We ran SevenNet-0 (machine-learned potential) on monoclinic Ga4SbP3As2 in Cm (-2% equibiaxial strain in (001)) (remark: doubtful: it relaxed to a cell whose proportions differ from the given one's by over 8%) and found that its mean atomic volume is 22.7 Å³/atom.

We ran DFT-PBE on trigonal In4PAs2Sb in P3m1 (ordered, space group P3m1, 20% unlike pairs) and found that its calculated E_gap is 0.00 eV.

We ran DFT-PBEsol on orthorhombic tantalum niobium carbide (TaNbC2) in Imm2 and found that its compression modulus is 299 GPa.

We ran rSCAN on TiGeSi2O8 in Immm and found that its reciprocal of the direction-averaged inverse hole effective mass is 1.466 m₀.

We ran PET-OMAD-S+D3(BJ) (machine-learned potential) on trigonal Al2PSb in P3m1 (under uniaxial strain of -1.5% in the [11-20] direction, other dimensions fixed) and found that its strain energy is 1.823 meV/atom and its longitudinal stress in uniaxial tension (+) or compression (−) is -1.642 GPa.

We ran DFT-PBEsol on hexagonal Mg3BiPAs2 in P-6m2 (pressurized to 2 GPa) and found that its a-axis lattice constant is 4.578 Å, its c is 10.78 Å, its theoretical density is 3.928 g/cm^3, its mean nearest-neighbour (NN) spacing is 2.549 Å, its distance from phosphorus to the closest atom in its first coordination shell is 2.634 Å and its longest center-to-vertex distance in the P coordination polyhedron is 2.643 Å.

When tetragonal lead vanadium oxide (PbVO4) in I4_1/amd is calculated with PET-OMat-S (machine-learned potential), the c11 is 138.2 GPa, the c12 is 31.38 GPa, the c13 is 62.65 GPa, the c33 is 182.0 GPa and the c44 is -389.5 GPa.

We ran PET-OMAD-S (machine-learned potential) on NiAs-type CuSn in P63/mmc and found that its mean atomic volume is 18.2 Å³/atom. Experiment gives it a volume of 19.33 Å³/atom (diffraction).

We ran DFT-PBE on a sheet of SnSSe (+1% biaxial strain in its plane) and found that its calculated minimum direct band gap is 1.122 eV.

We ran PET-OMat-S (machine-learned potential) on KLi2BN2 in I4/mmm and found that its compression modulus is 57 GPa.

We ran DFT-PBEsol on cubic HScO2 in Pa-3 (remark: doubtful) and found that its electron effective mass m* is 1.29 m₀.

When orthorhombic LaSO in Cmce (-0.75% [100] uniaxial strain) is calculated with DFT-PBEsol, the electron effective mass m* is 0.63 m₀.

We ran DFT-PBEsol on rhombohedral Zr4S4SeTe3 in R3m and found that its mean atomic volume is 26.3 Å³/atom.

We ran DFT-r2SCAN on monoclinic nickel tin oxide (Ni6SnO8) in Cc and found that its max. atomic spin moment ms is 1.580 Bohr magnetons.

We ran DFT-PBE on orthorhombic intermetallic Ag11CuSn4 in Pmm2 (ε_biax = +2.4% in the (001) plane, all other strains zero) (remark: doubtful: the k-mesh, or the interpolation on it, may be too coarse) and found that its D(E) averaged from about 0.4 eV below to about 0.4 eV above EF is 0.264 states/eV per atom.

When wurtzite AlSb in P63mc (+1% biaxial strain in the (0001) plane, other dimensions held) is calculated with DFT-PBE, the calculated E_gap is 0.82 eV. When unstrained AlSb (zincblende, F-43m) is measured, the band gap is 1.63 eV.

When orthorhombic antimony tritelluride in Pnma (+1% equibiaxial strain in (100)) is calculated with DFT (LDA), the strain energy is 1.196 meV/atom and the average of the two in-plane principal stresses (tension taken as positive) is 0.593 GPa.

When delafossite PtCoO2 is calculated with DFT-PBE, the mean atomic volume is 10.6 Å³/atom.

When HfZrSi2O8 in I-4m2 (-1.5% biaxial strain in the (001) plane) is calculated with DFT-PBEsol, the a-axis lattice constant is 6.491 Å, the c is 6.034 Å, the theoretical density is 5.929 g/cm^3, the mean nearest-neighbour (NN) spacing is 1.703 Å, the distance from silicon to the closest atom in its first coordination shell is 1.626 Å and the longest center-to-vertex distance in the Si coordination polyhedron is 1.628 Å.

When CrTiVN3 in P-3m1 is calculated with DFT-PBEsol, the D(E) averaged from about 0.4 eV below to about 0.4 eV above EF is 0.629 states/eV per atom, the spin polarization ratio near the Fermi energy is 3.09 % and the max. atomic spin moment ms is 2.049 Bohr magnetons.

We ran EAM (force field) on orthorhombic intermetallic TiCoNi2Al2 in Amm2 (pressurized to 4 GPa) and found that its mean atomic volume is 13.2 Å³/atom.

When half-Heusler LuNiBi in F-43m (-1.5% biaxial strain in the (001) plane, other dimensions held) is calculated with MACE-MPA-0+D3(BJ) (machine-learned potential), the strain energy is 7.527 meV/atom and the average of the two in-plane principal stresses (tension taken as positive) is -3.983 GPa.

We ran DFT-PBE on hexagonal intermetallic TbMn6Pb6 in P6/mmm and found that its heat of formation is 0.23 eV/atom.

We ran PBEsol+D3 on Al3PAsSb in P3m1 (at 8 GPa) (remark: without LO-TO splitting) and found that its highest-frequency Γ mode without LO–TO splitting is 471 cm^-1.